Formula & Symmetry & System & Theory & Average volume per atom [Å³/atom] & measured \\
\hline
AlNiSc2 & Pmm2 & - & PBEsol & 17.3 & - \\
AgInTe2 (silver indium telluride) & I-42d & +0.75% uniaxial strain along [110] & PET-MAD-S 1.6 (machine-learned potential) & 34.1 & unstrained AgInTe2 (I-42d): volume = 33.02 Å³/atom (diffraction) \\